Simulation summary

Task: estimate the MACE-MPA-0 (machine-learned potential) result for Hf2Ru (I4/mmm).
Answer: V/N 18.7 Å^3/atom

Measurements on NaCdAs (Pnma) find a volume of 22.71 Å³/atom (diffraction).
Task: estimate the DFT (PBEsol) result for NaCdAs (Pnma, orthorhombic).
Answer: V/N 22.3 Å^3/atom

Task: estimate the MACE-MPA-0 (machine-learned potential) result for CoNi4Cu5 (C2/m, monoclinic).
Answer: V/N 11.4 Å^3/atom

Q: What does r2SCAN meta-GGA give for ordered Sn0.5Si2.5N4 (F-43m, cubic)?
A: The V/N is 9.0 Å^3/atom.

Task: estimate the DFT (PBEsol) result for Sr2SnP2 (Cmc21, orthorhombic).
Answer: V/N 26.7 Å^3/atom

Q: What does DFT (PBEsol) give for Mn2Ga2Sn (P-3m1)?
A: The V/N is 16.2 Å^3/atom.

Q: What does DFT (PBEsol) give for ScHfBi (P4/nmm)?
A: The V/N is 23.3 Å^3/atom.

Q: What does DFT (PBEsol) give for V3Al (Cmmm, orthorhombic)?
A: The V/N is 13.5 Å^3/atom.

Task: estimate the r2SCAN meta-GGA result for Ti4GaC2S (P-6m2, hexagonal).
Answer: V/N 13.1 Å^3/atom

Q: What does r2SCAN meta-GGA give for Mg3PdCu (Cmcm, orthorhombic)?
A: The V/N is 16.8 Å^3/atom.

Q: What does PET-OMat-S (machine-learned potential) give for Mg4La2PtCu (Amm2, orthorhombic)?
A: The V/N is 23.5 Å^3/atom.

Q: What does PET-OMat-S (machine-learned potential) give for Ti2NbSn (Cmcm)?
A: The V/N is 18.2 Å^3/atom.